First-principles data

With DFT (r2SCAN), we obtain for BaCu₃NbO₅ (space group Pc) a magnetic moment per atom of 0.00 Bohr magnetons per atom.
With DFT (r2SCAN), we obtain for the (10-10) surface of CsZr3F13 (space group P-3m1) an E_surf of 0.23 J/m².
With G₀W₀@r²SCAN (with r²SCAN's spin-orbit coupling added), we obtain for BiAlO₃ (space group P2₁) a minimum vertical band gap from one-shot GW with spin-orbit coupling of 4.58 eV and a calculated G0W0+SOC direct–fundamental gap difference of 0.00 eV.
Experimentally, SrCaSn (Pnma) has a volume of 35.12 Å³/atom (diffraction). With DFT (r2SCAN), we obtain for SrCaSn (space group Pnma) a volume of 35.0 Å3/atom.
With DFT (r2SCAN), we obtain for Co₂Pd₂Zn₃ (space group I4/mmm) a maximum local magnetic moment of 1.93 μB, a magnetization of 0.46 T, an abs((N_↑ − N_↓)/(N_↑ + N_↓)) at E_F of 25 % and an E(lowest non-FM order) − E(FM) of 5 meV per magnetic atom.
Calculations on HfF₄ (space group I4/mmm) with r²SCAN+rVV10 yield a magnetic moment per atom of 0.00 Bohr magnetons per atom.
Calculations on MoBr₄Cl (space group P-1) with a test of r²SCAN+U+rVV10's magnetic order (no splitting calculated) (remark: not an altermagnet) yield a HSE06-calculated average altermagnetic (AM) splitting of opposite-spin bands of 0.000 eV.
Calculations on Co₃Ni₃C (space group P-3m1) with DFT (PBEsol) (remark: the magnetic order is undecided) yield a magnetic moment per atom of 0.00 Bohr magnetons per atom.
With DFT (r2SCAN), we obtain for BiRhO₃ (space group Fd-3m) an E_f of -1.02 eV atom⁻¹.
With r²SCAN+rVV10, we obtain for Sn₂GeAs₄ (space group P1) a calculated band gap of 0.00 eV.
Calculations on Pr₂Cd₃Sb₄ (space group Cmcm) with r²SCAN+rVV10 (remark: 4f moments left out) yield a magnetic moment per atom of 0.00 Bohr magnetons per atom.
Calculations on Zn2(CO3)S (space group Pccn) with r²SCAN+rVV10 yield a volume of 13.9 Å3/atom.
Calculations on WFe₇C (space group I-4m2) with DFT (r2SCAN) yield a mass per unit volume of 9.45 g/cc, an E_hull (compound itself excluded from the hull) of 226 meV/atom, a cohesive energy of 5.17 eV atom⁻¹ and a N(E_F) of 0.66 per eV per atom.
Calculations on Sc₂RhIr₄AlB₂ (space group P4/mbm) with DFT (r2SCAN) yield a bulk modulus K of 243 GPa.
With DFT (r2SCAN), we obtain for LaTh₃Co₂C₄H₂ (space group C2) an E_f of -0.33 eV atom⁻¹.
With r²SCAN+rVV10, we obtain for MgCoSb₆ (space group C2/m) a mass per unit volume of 6.37 g/cc, an E_hull (compound itself excluded from the hull) of 99 meV/atom, a cohesive energy of 3.03 eV atom⁻¹ and a N(E_F) of 0.15 per eV per atom.
Calculations on SrFe2SiO5 (space group P21/m) with r²SCAN+U (remark: the magnetic order is undecided) yield a maximum local magnetic moment of 3.53 μB, a magnetization of 0.10 T and an E(lowest non-FM order) − E(FM) of -31 meV per magnetic atom.
Calculations on InAlO₃ (space group P6₃/mmc) with r²SCAN+rVV10 yield a mass per unit volume of 5.84 g/cc and a cohesive energy of 5.60 eV atom⁻¹.
With DFT (r2SCAN), we obtain for FeB2 (space group P21/m) a G of 174 GPa and a modulus of elasticity of 429 GPa.
With DFT (r2SCAN), we obtain for Ac8Ru4O19 (space group P-4) a mass per unit volume of 8.26 g/cc, an E_hull (compound itself excluded from the hull) of 36 meV/atom and a cohesive energy of 6.23 eV atom⁻¹.
Calculations on AuInMoS4 (space group P-3) with r²SCAN+rVV10 yield a volume of 24.6 Å3/atom.
Calculations on Fe₂AlC (space group P6₃/mmc) with DFT (r2SCAN) yield a magnetic moment per atom of 0.00 Bohr magnetons per atom.
With LDA+U, by the generalised Bloch theorem, we obtain for Zn₄CoMnGe₃Te₉ (space group Cm) a spin-spiral wavelength λ (generalised Bloch theorem) of 10 Å.
Calculations on V₂MoO₈ (space group P-1) with hybrid DFT (HSE06) yield a calculated band gap of 2.96 eV.